AsNbO$_{10}$Ta$_{2}$ (space group Pm), at 15 GPa; AM05; calculated lowest direct bandgap: 0.716 eV
C$_{2}$PbSi (space group P3m1), -1% biaxial strain in the (0001) plane; HSE06@PBE; calculated band gap E$_{g}$: 1.31 eV
HfZrTi2S8 (space group P2/m); optB88-vdW; formation enthalpy: -1.69 eV/atom
HfNb5N6 (space group P-6m2); PBE; average volume per atom: 10.9 Å³/atom
Ge$_{7}$Si$_{4}$Sn (space group Cm), -1.5% biaxial strain in the (010) plane; PBE; total energy per atom referenced to zero strain: 5.350 meV/atom; average in-plane stress (tensile positive): -2.419 GPa
niobium dioxide (space group I4$_{1}$/amd), +1% uniaxial strain along [110]; PET-MAD-S 1.6 (machine-learned potential); total energy per atom referenced to zero strain: 0.819 meV/atom; uniaxial normal stress (compression negative): 2.203 GPa
beta-hafnium nitride chloride, +1.6% biaxial strain in the (0001) plane; PBEsol0; calculated band gap E$_{g}$: 3.92 eV; vs expt.: unstrained HfNCl (β, R-3m): band gap 3.5 eV (indirect, approximate)
Ba$_{3}$O$_{9}$Ti$_{2}$Zr (space group Pmm2), -1% uniaxial strain along [001]; r2SCAN; longest O–neighbour distance in the first coordination sphere: 2.144 Å; average transverse strain: 0.215 %
Al$_{2}$Ga$_{2}$O$_{8}$Sn (space group C2/m), +2% biaxial strain in the (100) plane, other dimensions held; PBEsol; total energy per atom referenced to zero strain: 12.07 meV/atom; average in-plane stress (tensile positive): 8.273 GPa
ordered Cd$_{0.8}$Zn$_{0.2}$Se$_{0.8}$Te$_{0.2}$ (space group R3m), +2% uniaxial strain along [0001]; HSEsol; calculated lowest direct bandgap: 0.491 eV
ordered LaNiGa$_{1.5}$Al$_{0.5}$ (space group Amm2), -1.5% biaxial strain in the (010) plane; PBEsol; cell parameter a: 4.116 Å; cell length b: 4.271 Å; c: 17.27 Å; mass per unit volume: 6.905 g/cm^3; ⟨d$_{NN}$⟩: 2.586 Å; shortest La–neighbor distance in the first coordination shell: 3.162 Å
Cr$_{3}$Te$_{4}$, atomically thin sheet; WC; electronic DOS in a window of about ±0.2 eV centered on the Fermi energy: 0.500 states/eV per atom; spin polarization near E$_{F}$: 93.71 %; maximum atom-resolved spin moment: 3.402 Bohr magnetons
Ta2Co (space group I4/mcm); PBEsol; formation enthalpy: -0.27 eV/atom
ScTiC2 (space group R-3m), -2% uniaxial strain along [0001]; PBEsol; cell parameter a: 3.156 Å; c: 15.26 Å; mass per unit volume: 4.424 g/cm^3; ⟨d$_{NN}$⟩: 2.194 Å; shortest Ti–neighbor distance in the first coordination shell: 2.165 Å; longest Ti–neighbour distance in the first coordination sphere: 2.165 Å
h-boron nitride (space group P6$_{3}$/mmc), +0.75% uniaxial strain along [1-100]; PBE0@PBE; calculated lowest direct bandgap: 5.562 eV; vs expt.: BN (hexagonal layered, P63/mmc): smallest direct gap 6.36 eV (film, 300 K, photocurrent excitation spectroscopy)
Cu3TeS3Cl (space group R3m); r2SCAN (remark: doubtful); direction-averaged hole mass m$_{h}$ (harmonic mean): 0.940 m_0
HfN$_{2}$Nb (space group P-6m2), +2% uniaxial strain along [11-20]; SevenNet-0 (machine-learned potential) (remark: without LO-TO splitting); highest-frequency Γ mode without LO–TO splitting: 598 cm^-1
tin (space group Fd-3m), at 8 GPa; GFN1-xTB (tight binding); average volume per atom: 30.9 Å³/atom; vs expt.: Sn (Fd-3m) at ambient pressure: volume 34.19 Å³/atom (diffraction)
ordered Mg$_{0.5}$Zn$_{0.5}$O (space group Cm), -1% biaxial strain in the (010) plane; PBEsol; average volume per atom: 11.7 Å³/atom
ScY (space group P-6m2), +2.4% biaxial strain in the (0001) plane, other dimensions held; SCAN; electronic DOS in a window of about ±0.2 eV centered on the Fermi energy: 1.956 states/eV per atom; average electron speed at the Fermi level: 2.429 10⁵ m/s; total energy per atom referenced to zero strain: 9.863 meV/atom; average in-plane stress (tensile positive): 2.559 GPa
F$_{2}$HP (space group P2$_{1}$2$_{1}$2$_{1}$), +2% biaxial strain in the (001) plane, other dimensions held; rev-vdW-DF2; total energy per atom referenced to zero strain: 0.679 meV/atom; average in-plane stress (tensile positive): 0.422 GPa
CNTiV (space group P4/mmm), +2.4% shear strain between [001] and [110]; LDA; ⟨d$_{NN}$⟩: 2.053 Å; shortest Ti–neighbor distance in the first coordination shell: 2.053 Å; longest Ti–neighbour distance in the first coordination sphere: 2.081 Å
ordered BaZr$_{0.5}$Hf$_{0.5}$O$_{3}$ (space group Fm-3m), on the lattice of Ba2ZrTiO6; SevenNet-l3i5 (machine-learned potential); lowest optical phonon frequency at Γ (imaginary shown as negative): -53.50 cm^-1
Zn2SiGeN4 (space group Pc), -2% biaxial strain in the (001) plane; PBEsol; longest Zn–neighbour distance in the first coordination sphere: 2.043 Å; strain perpendicular to the (001) plane: 1.547 %
C16 RhZr$_{2}$, -1.5% biaxial strain in the (001) plane; r2SCAN; calculated band gap E$_{g}$: 0.00 eV; vs expt.: unstrained RhZr2 (I4/mcm): band gap 0 eV (a metal, no gap)
ordered In$_{0.5}$Al$_{0.5}$Se (space group Cm), +2% uniaxial strain along [100], other dimensions held; GLLB-SC; direction-averaged hole mass m$_{h}$ (harmonic mean): 0.388 m_0
AlAsGa$_{2}$Sb$_{2}$ (space group P3m1); PBE+D3; calculated band gap E$_{g}$: 0.22 eV
La3ScO4Cl4 (space group I4mm); PBE; formation enthalpy: -3.09 eV/atom
TaPtTe4 (space group C2/m); rev-vdW-DF2 (remark: without LO-TO splitting); highest-frequency Γ mode without LO–TO splitting: 163 cm^-1
sodium ferrate (space group Cmcm), -0.8% biaxial strain in the (001) plane; PBE; longest Fe–neighbour distance in the first coordination sphere: 1.665 Å; strain perpendicular to the (001) plane: 0.562 %
indium monosulfide (space group I4/mcm), -1.5% uniaxial strain along [110]; revPBE+D3; calculated lowest direct bandgap: 0.492 eV; vs expt.: unstrained InS (orthorhombic, Pnnm): smallest direct gap 2.58 eV (single crystal, 10 K, optical absorption)
willemite-II silicon nitride; HSE06@PBE; calculated band gap E$_{g}$: 5.54 eV; vs expt.: Si3N4 (amorphous): band gap 5.0 eV (stoichiometric)